Compound	Symmetry	Theory	Magnetic moment [μB/atom]	observed
half-Heusler zirconium nickel tin	F4̄3m, cubic	DFT-r2SCAN	0.00	-
ZnMoO4	P2/c	rev-vdW-DF2	0.00	-
orthorhombic strontium zirconate	Pnma, orthorhombic	DFT-HSE06	0.00	-
dolomite-type MnSn(BO₃)₂	-	DFT-r2SCAN	0.00	saturation moment per atom 0.502 μB (powder, in a saturating field, 1.8 K, saturation magnetization in fields up to 14 T)